r2SCAN+rVV10 gives Hg6SiAs2S2F6 (space group P3m1) a V/N of 22.4 Å³/atom.

r2SCAN+rVV10 predicts that Cs1 Cu2 Nb1 S2 Se2 (space group Cc, #9) has a V/N of 25.9 Å³/atom.

r2SCAN predicts that Ge5 Na3 O14 Sb1 (space group P321, #150) has a total magnetic moment per atom of 0.00 μB per atom.

r2SCAN predicts that B2 K1 Na1 O10 Te2 (100) (space group Pna2_1, #33) (remark: may be polar) has a surface energy σ of 0.96 J m-2.

r2SCAN gives Fe9Co2Cu (space group P4/mmm) a theoretical density of 8.13 g/cc, a decomposition energy ΔEd (compound minus competing phases) of 44 meV atom⁻¹, a cohesive energy of 4.66 eV per atom and a DOS at the Fermi level of 0.59 per eV per atom.

r2SCAN+rVV10 gives In2TeSe2 (space group R-3m) an E_form of -0.54 eV per atom.

r2SCAN+rVV10 gives Os1 Rh1 S2 Sb1 Te1 (space group P2_1, #4) an E_form of -0.46 eV per atom.

HSE06, as a correction to r2SCAN+rVV10 predicts that Ba1 Cu1 Sc1 Te3 (130) (space group Cmcm, #63) (against: TiO2) (remark: about 0.9 eV more on a face of like energy) has an ionisation potential at the HSE06 level of 4.11 eV and a depth of the HSE06 conduction band minimum below the vacuum level of 3.25 eV.

r2SCAN gives C2 Cr1 V1 (space group R-3m, #166) a maximum local magnetic moment of 1.74 μB, a μ_0M_s of 0.00 T, an absolute DOS spin polarization at EF of 0.00 % and a ferromagnetic stabilization energy relative to the lowest competing magnetic order of -15 meV per magnetic atom.

the study of a defect in HSE06 (on r2SCAN's structures) predicts that W on Ta's site in Pb3Ta4O13 (space group R3m) has a HSE06 donor transition level of the dopant below the conduction-band minimum of 0.90 eV, an EA − E_VBM of the defect (HSE06) of 3.51 eV and a distance of the deepest charge transition level from the closer band edge, calculated with HSE06 of 0.90 eV.

r2SCAN gives C6 Hf6 Sn4 Ta3 (space group R-3m, #166) a theoretical density of 12.07 g/cc, a decomposition energy ΔEd (compound minus competing phases) of 72 meV atom⁻¹, a cohesive energy of 7.07 eV per atom and a DOS at the Fermi level of 0.30 per eV per atom.

r2SCAN gives CaRuGe3 (space group Pm-3n) an E_form of -0.44 eV per atom.

r2SCAN gives As6 Ca4 Ir7 (111) (space group Im-3m, #229) a surface energy σ of 1.08 J m-2.

HSE06 predicts that Cu2 Mg7 O9 (space group I4/mmm, #139) has a calculated direct band gap of 3.23 eV, a theoretical density of 4.34 g/cc and a decomposition energy ΔEd (compound minus competing phases) of 38 meV atom⁻¹.

HSE06 predicts that La1 Se2 (space group P2_1/c, #14) has an E_form of -1.97 eV per atom.

r2SCAN+U, at the ground state's structure gives Li2 O2 Sr1 (space group P-3m1, #164) an estimated depth of the Ce³⁺ 5d level below the conduction band edge of 0.93 eV.

r2SCAN gives O9 Os2 Rb2 (space group P-1, #2) an O2 release energy of 1.05 eV per molecule and a mass loss as O2 in the first decomposition step of 2.3 %.

DD-r2SCANH with spin-orbit coupling gives ordered Cd0.5Zn0.5Te (space group I-42d, #122) a calculated bandgap energy of 1.78 eV.

r2SCAN predicts that Hf4Ta2TlPbB8 (space group Pmm2) has a calculated bandgap energy of 0.00 eV.

r2SCAN gives Hf4 Mo4 Pb3 Ta2 (space group P4/mmm, #123) a theoretical density of 12.90 g/cc, a decomposition energy ΔEd (compound minus competing phases) of 91 meV atom⁻¹, a cohesive energy of 5.63 eV per atom and a DOS at the Fermi level of 0.72 per eV per atom.

HSE06 predicts that Ba7Cu8PtSi16O48 (space group P1) has a calculated bandgap energy of 2.38 eV.

r2SCAN predicts that Ga5 Hf1 Mn1 O36 Y17 (001) (space group Cm, #8) has a surface energy σ of 1.43 J m-2.

HSE06 gives ordered Mg0.25Zn0.75O (space group Pmn2_1, #31) a calculated bandgap energy of 3.21 eV. In the lab, Mg0.25Zn0.75O (alloy, wurtzite, P63mc) shows a band gap of 3.8 eV (film, 300 K, optical absorption).

r2SCAN gives Nb3 O10 V1 (space group Imm2, #44) a total magnetic moment per atom of 0.00 μB per atom.